MACE-MPA-0 (machine-learned potential) run on RuCo2NiGe4 (Pm) finished: heat of formation = -0.24 eV atom⁻¹
PBEsol run on Ru2As2TeSe (P-1, triclinic) finished: heat of formation = -0.42 eV atom⁻¹
r²SCAN run on PbGe4SiN8 (I-4) finished: c13 = 151.5 GPa, c33 = 260.5 GPa, c44 = 114.3 GPa, Voigt-Reuss-Hill Poisson ratio ν_VRH = 0.303, vL (polycrystal) = 6.900 km/s, polycrystalline transverse sound velocity = 3.666 km/s
HSE06 run on RuLaGeSi (P21/m, monoclinic) finished: frequency of the lowest Γ-point optical mode (negative values denote imaginary frequencies) = 78.28 cm-1
r2SCAN+rVV10 run on Ta4TiSSe9 (R3m) finished: heat of formation = -1.01 eV atom⁻¹
PBEsol run on WUB4 (Cmmm, orthorhombic), +3% biaxial strain in the (001) plane finished: longest U–neighbour distance in the first coordination sphere = 3.204 Å, strain perpendicular to the (001) plane = -3.410 %
PBEsol+DMFT run on Ni2Fe3 (P4/mmm, tetragonal), +0.8% uniaxial strain along [100] finished: largest persistent d-electron local moment in the paramagnet = 2.249 μB, instantaneous d-shell moment (maximum over sites) = 2.596 μB
PBEsol run on vanadium dioxide(R), spins up-up-down-down finished: mean distance to the closest neighbouring atom = 1.907 Å
r2SCAN+rVV10 run on Ni3Cu3Co2 (Pm, monoclinic) (remark: doubtful: it includes the strain energy of another functional's geometry) finished: heat of formation = 0.07 eV atom⁻¹
LDA run on Sn5SSe5Te4 (P3m1, trigonal), +2% biaxial strain in the (0001) plane, other dimensions held finished: density of states within about 0.4 eV of the Fermi energy = 0.320 states/eV per atom
HSE06 run on hexagonal strontium nickelate (P63/mmc, hexagonal) finished: cell length a = 5.385 Å, cell length c = 4.733 Å, crystal density = 5.430 g/cm^3, mean distance to the closest neighbouring atom = 2.016 Å, minimum first-shell distance around Sr = 2.696 Å, longest Sr–neighbour distance in the first coordination sphere = 2.909 Å; vs expt.: a = 5.355, c = 4.86 Å
v2-sregTM run on SnIn7Ba2 (P-4m2, tetragonal), -1% uniaxial strain along [110] (remark: doubtful) finished: density of states within about 0.2 eV of the Fermi energy = 0.289 states/eV per atom